Computed values

Q: What does LDA give for C-site Ge in As2CSc2Sr2 in P-6m2, no. 187 (1 of 4 replaced)?
A: The electronic density of states near the Fermi level (within about 0.4 eV) is 0.403 states/eV per atom.

Q: What does LDA give for a neutral N vacancy (site 1 of 2) in Zr4CN3 in Pmmm (32-atom cell, from the pure elements) (remark: doubtful: it includes the strain energy of another functional's geometry)?
A: The defect formation energy is 3.86 eV.

Task: estimate the PBE result for a neutral Na vacancy in Na2MnZnSb2 in P-4m2 (24-atom cell).
Answer: average outward relaxation of the first-neighbor shell around the defect -0.012 Å and largest displacement magnitude among host-lattice atoms 0.089 Å

Q: What does HSE06@PBE give for Bi2Se3 in Pnma, no. 62?
A: The theoretical maximum bandgap in the neighbourhood of the Fermi energy is 1.318 eV and the theoretical HOMO-LUMO gap is 1.318 eV.
In the lab, Bi2Se3 (tetradymite, R-3m) shows a band gap of 0.27 eV (298 K).

Q: What does EAM (force field) give for the (111) surface plane of bcc Fe (slab thickness = 11.3 Å)?
A: The γ_surf is 2.00 J m-2.
In the lab, Fe (Im-3m) shows a mean surface energy of 1.95 J/m².

Task: estimate the MACE-MPA-0 (machine-learned potential) result for Pb-site Ag in beta-OPb (1 of 16 replaced) (remark: doubtful: it includes the strain energy of another functional's geometry).
Answer: substitution energy 2.37 eV

Task: estimate the r2SCAN result for Ge4PbSi2Sn in I-4, no. 82.
Answer: energy relative to the composition-weighted average of SnSiGe2 and PbSiGe2 in their I-42d forms 2.104 meV per atom

Q: What does PBEsol give for the (100) surface plane of rutile-type O2W (slab thickness = 7.4 Å)?
A: The avg. NN distance r_NN is 1.942 Å, the film thickness t from the outermost nuclear positions is 7.591 Å and the min. internuclear distance is 1.895 Å.

Q: What does r²SCAN+D3(BJ) give for the (11-20) surface plane of 2H-CuO2Sc in P6_3/mmc, no. 194 (slab thickness = 4.9 Å)?
A: The electron affinity χ is 1.87 eV.

Task: estimate the PBEsol result for the (001) surface of WMo2Ge4Si2 in C2/m (6.2 Å film).
Answer: WF 4.53 eV

Q: What does PBEsol give for a neutral Te-on-In antisite (5-fold site) in a sheet of In2Al2Se3Te3 (20-atom cell) (remark: doubtful)?
A: The WF is 4.85 eV.

Task: estimate the PBEsol result for the (11-20) surface plane of N2TaW in P-6m2, no. 187 (slab thickness = 8.7 Å).
Answer: WF 4.52 eV

Q: What does PET-OMat-S (machine-learned potential) give for the (11-20) surface plane of NiAs-type BiPt (slab thickness = 4.3 Å)?
A: The γ_surf is 0.37 J m-2.

Task: estimate the PBE+D3(BJ) result for a nanosheet of Sb2Se3 in Pnma, no. 62 (4 layers thick).
Answer: ionization potential (IP) 4.98 eV
Measurements on Sb2Se3 (orthorhombic, Pbnm setting, Pnma) find an ionisation energy of 5.13 eV ((100) face, XPS valence band edge and secondary electron cut-off).

Q: What does revPBE+D3(BJ) give for the (100) surface plane of orthorhombic GeN2Zn in Pna2_1, no. 33 (slab thickness = 8.2 Å) (remark: doubtful: it includes the strain energy of another functional's geometry)?
A: The γ_surf is 2.13 J m-2.

Q: What does PBE give for the (11-20) surface plane of CSi in R-3m, no. 166 (slab thickness = 9.3 Å)?
A: The avg. NN distance r_NN is 1.702 Å, the film thickness t from the outermost nuclear positions is 7.882 Å and the min. internuclear distance is 1.357 Å.

Q: What does PBE give for CoRh2Al3 in P-3m1?
A: The average volume per atom is 12.9 Å³ per atom.

Q: What does r2SCAN give for the (001) surface plane of IrSi in P2_13, no. 198 (slab thickness = 7.1 Å)?
A: The avg. NN distance r_NN is 2.418 Å, the film thickness t from the outermost nuclear positions is 5.329 Å and the min. internuclear distance is 2.375 Å.

Q: What does PBE give for CsH2NaO2 in Pm, no. 6?
A: The average high-frequency dielectric constant is 2.259 and the long-wavelength refractive index n_∞ averaged over polarisation directions is 1.503.

Q: What does PBEsol give for C-site B (next to 2 Hf and 4 Ti) in ordered Hf0.5Ti0.5C in P4/mmm, no. 123 (1 of 16 replaced)?
A: The substitution energy is 0.93 eV.

Task: estimate the PBE+D4 result for the (11-20) surface plane of 2H-CuInO2 (slab thickness = 5.0 Å) (remark: doubtful: it includes the strain energy of another functional's geometry).
Answer: γ_surf 1.15 J m-2

Task: estimate the PET-MAD-S 1.6 (machine-learned potential) result for Cs4SnPb3I12 in I4/m.
Answer: average volume per atom 48.8 Å³ per atom

Q: What does PBEsol+D3 give for a nanosheet of As2Se3 in C2/m, no. 12 (1 ML)?
A: The ionization potential (IP) is 5.08 eV.

Q: What does MACE-MPA-0+D3(BJ) (machine-learned potential) give for the (001) surface plane of rock salt AgCl (slab thickness = 14.0 Å)?
A: The γ_surf is 0.37 J m-2.